DFT results

Crystal; Space group; System; Theory; Remark; Result; experimental value
hexagonal Cu3Sn (0001) surface; P63/mmc; 8.6 Å thick layer; PBE; -; average DOS within approximately ±0.2 eV of the Fermi level 0.286 states/eV per atom; -
monoclinic manganese(II) molybdate; P2/c; -; LDA; not the ground state; enthalpy of formation -2.14 eV atom⁻¹; MnMoO4 (C2/m): formation enthalpy -284.8 kcal/mol (298 K, solution calorimetry)
delafossite copper indium oxide; R-3m; neutral point defect Cu_In, supercell of 28 atoms; HSE03; -; "calculated widest DOS gap near the Fermi level E_F 0.860 eV; calculated energy gap between occupied and unoccupied states 0.608 eV; net magnetic moment of the simulation cell (spin only) 2 μ_B; maximum local spin moment 0.873 μ_B"; -
tetragonal iron hemiboride; I4/mcm; -; LDA; -; "average DOS within approximately ±0.2 eV of the Fermi level 0.744 states/eV per atom; spin polarization near the Fermi level -19.77 %; maximum local spin moment 1.879 μ_B"; ordered moment 1.9 μB (tetragonal CuAl2-type, for Fe)
trigonal K2PtC2 (11-20) surface; P-3m1; 12.7 Å thick layer; HSE06@PBE; -; VBM depth below vacuum 3.23 eV; -
β-trisilicon tetranitride; P63/m; point defect Ga_Si, with 8.33% gallium; PBEsol; doubtful: the moment doesn't fit the electron count, so bands are partly filled on this k-mesh; "net magnetic moment of the simulation cell (spin only) 0.727 μ_B; maximum local spin moment 0.138 μ_B"; -
rhombohedral ScGaN2; R-3m; point defect Zn_Ga, +1% (0001) biaxial strain ({111} of the parent cubic lattice), 1 out of 7 replaced; PBE; -; "length of lattice vector a 3.173 Å; c lattice constant 14.87 Å; average of the 6 shortest interatomic distances from the doping site 2.252 Å; lattice volume change on a per-atom basis -0.084 %"; -
w-boron nitride (10-10) surface; P63mc; 6.6 Å thick layer; PBEsol; -; VBM depth below vacuum 5.80 eV; -
FeSe; P63/mmc; (11-20) surface, 5.6 Å film; r2SCAN; doubtful; work function φ 4.97 eV; FeSe (P4/nmm): work function 5.05 eV (on the (001) face, by laser photoemission, on a cleaved crystal)
orthorhombic In2GaAsSb2 (010) surface; Imm2; 19.9 Å thick layer; LDA; doubtful: the k-points may have missed a band edge, or a crossing of bands; VBM depth below vacuum 4.69 eV; -
tetragonal RuIrCo3 (110) surface; I4mm; 7.4 Å thick layer; PBE; -; magnetic moment 0.93 Bohr magnetons per atom; -
TiPBr; P3m1; sheet, 3 layers; r²SCAN+D3(BJ)-ATM; -; cleavage energy E_cl 0.34 J/m^2; -